When BaSrCaFeSe6 in F-43m is calculated with mBEEF, the near-Fermi-level density of states (DOS, window half-width ≈ 0.2 eV) is 0.621 states/eV per atom, the spin polarization near the Fermi level is -31.35 % and the maximum spin magnetic moment on a single atom is 2.709 Bohr magnetons. We ran hybrid DFT (HSE06) on In2Ga3P3Se3 in Pmm2 (at the lattice parameters of In2Ga3P3S3) and found that its calculated band gap is 1.50 eV. We ran PET-MAD-S 1.6 (machine-learned potential) on Al7P3As3Sb in R3m and found that its Hill shear modulus is 39.54 GPa, its VRH-averaged elastic modulus E is 99.66 GPa, its elastic tensor component C11 is 127.1 GPa, its elastic tensor component C12 is 43.13 GPa, its elastic tensor component C13 is 35.11 GPa and its elastic tensor component C33 is 142.8 GPa. We ran DFT (LDA) on Ti3Ni2Zn3 in P-62m (at the lattice parameters of Ti3Ni2Au3) and found that its near-Fermi-level density of states (DOS, window half-width ≈ 0.2 eV) is 0.945 states/eV per atom. When SrMgSn3 in I-4m2 is calculated with DFT (PBEsol), the lowest optical-branch frequency at the BZ center (negative for an imaginary mode) is 54.06 cm-1. We ran DFT (PBEsol) on YAuAg in Cmcm (remark: without LO-TO splitting) and found that its highest optical phonon frequency at Γ is 159 cm-1. When ordered NbAs0.125P0.875 in Cmm2 (under 12 GPa pressure) is calculated with r2SCAN+rVV10, the near-Fermi-level density of states (DOS, window half-width ≈ 0.4 eV) is 0.197 states/eV per atom. When wurtzite ZnO in P63mc (-1.5% (10-10) biaxial strain) is calculated with AM05, the energy difference ΔE with respect to the unstrained lattice is 3.304 meV/atom and the average in-plane normal stress (+ tensile, − compressive) is -2.781 GPa. We ran DFT (LDA) on Sr2OS in R-3m and found that its atomic volume is 20.7 Å3/atom. We ran PBEsol+DMFT on Hf2Mn3Fe in R-3m (uniaxial strain ∥ [0001]: +1%) and found that its calculated band gap is 0.00 eV. When Ag2SiS3 in Cmc21 is calculated with PET-OMat-S (machine-learned potential) (remark: without LO-TO splitting), the highest optical phonon frequency at Γ is 545 cm-1. When Nb2VAu in P4/mmm is calculated with WC, the calculated band gap is 0.00 eV. We ran DFT (PBEsol) on YSc2AlN4 in R3m and found that its enthalpy of formation is -1.75 eV atom⁻¹. Measurements on unstrained AuAl2 (Fm-3m) find a volume of 18.00 Å³/atom (diffraction). We ran EAM (force field) on fluorite-type AuAl2 (+2.4% (001) biaxial strain) and found that its atomic volume is 19.8 Å3/atom. When pyrochlore Lu2Ti2O7 in Fd-3m (uniaxial strain ∥ [001]: -0.5%) is calculated with DD-RSH-CAM, the calculated band gap is 5.47 eV. We ran AFQMC on LiHTe in Ama2 and found that its cohesion energy is 2.637 eV atom⁻¹.